hexagonal BaAu (P6_3/mmc, #194) / TM / V/N 33.9 Å³/atom; vs experimental value: BaAu (Pnma): volume 32.83 Å³/atom (diffraction)